Compound, Symmetry, System, Functional, Cell volume per atom [A^3/atom], measured
strontium nickel molybdate, "I4/m, #87", -, PBE+U, 13, volume = 12.16 Å³/atom (diffraction)
TiHfS4, "P2/m, #10", under an applied pressure of 1 GPa, PBE+D3(BJ), 19, -
hafnium silicon selenide, "P4/nmm, #129", -1% (001) biaxial strain, DFT (r2SCAN), 19, unstrained HfSiSe (P4/nmm): volume = 18.27 Å³/atom (diffraction)
ZnMgO2, "P-6m2, #187", -0.75% (10-10) biaxial strain, PBE+U, 11, -
Zn2SrP2, "P-3m1, #164", -, DFT (PBEsol), 20, -
SnSi3Ge4, "I212121, #24", -, GFN1-xTB (tight binding), 24, -
Al3Ga2As4Sb, "R3m, #160", -, GFN1-xTB (tight binding), 23, -
Ta2NbN3, P-6m2, -1.6% uniaxial strain along [1-100], MACE-MPA-0 (machine-learned potential), 11, -